DFT results

hybrid DFT (HSE06) predicts that Pb<sub>5</sub>Se<sub>3</sub>Te<sub>3</sub>Zn [No. 156] has a lattice parameter a of 4.384 Å, a c lattice constant of 22.11 Å, a density ρ of 7.766 g/cm3 and a mean nearest-neighbour distance of 2.971 Å.
hybrid DFT (HSE06) predicts that the Ag-Rh compound Ag<sub>2</sub>Rh<sub>5</sub> [No. 139] has an average DOS within approximately ±0.2 eV of the Fermi level of 0.715 states/eV per atom.
r2SCAN+rVV10 gives KInBiH (potassium indium bismuth hydride) [No. 156] a density ρ of 5.331 g/cm3, a mean nearest-neighbour distance of 2.334 Å, a lattice parameter a of 4.684 Å, a c lattice constant of 5.964 Å and an average distance from the K site to its 3 nearest neighbors of 2.770 Å.
SCAN gives W3Se2Te4 [P3m1] (-0.8% uniaxial strain along [1-100]) a CBM effective mass of 0.40 mₑ.
DFT (r2SCAN) predicts that GePb<sub>4</sub>Sn [No. 8] (at 4 GPa) has a theoretical bandgap of 0.00 eV.
PBEsol+DMFT predicts that the Sm-Mn-Ir compound Sm<sub>2</sub>MnIr<sub>2</sub> [No. 12] has a largest long-lived d-shell local moment in the paramagnetic state of 3.411 μ_B and a highest instantaneous on-site magnetic moment of the d electrons of 3.602 μ_B.
Measurements on MgTiO3 (R-3) find a volume of 10.25 Å³/atom (diffraction). rigid-ion Morse (force field) gives geikielite (magnesium titanium trioxide) [No. 148] an atomic volume of 10.6 Å³ per atom.
DFT (r2SCAN) predicts that V<sub>5</sub>Si (vanadium silicide) [No. 65] has an average DOS within approximately ±0.2 eV of the Fermi level of 0.842 states/eV per atom.
BEEF-vdW predicts that InCr<sub>4</sub>NiSe<sub>8</sub> (indium chromium nickel selenide) [No. 216] (+2.25% uniaxial strain along [001]) (remark: doubtful) has a magnetic moment of 0.78 μB/atom.
DFT (r2SCAN) gives AgC<sub>2</sub>KN<sub>2</sub> [No. 166] a theoretical bandgap of 3.61 eV.
hybrid DFT (HSE06) gives MgHg<sub>2</sub>ZnTe<sub>4</sub> (magnesium mercury zinc telluride) [No. 160] a lattice parameter a of 4.553 Å, a c lattice constant of 44.53 Å, a density ρ of 6.240 g/cm3 and a mean nearest-neighbour distance of 2.759 Å.
AM05 gives Ti6C5O [C2/m] an average DOS within approximately ±0.4 eV of the Fermi level of 0.277 states/eV per atom.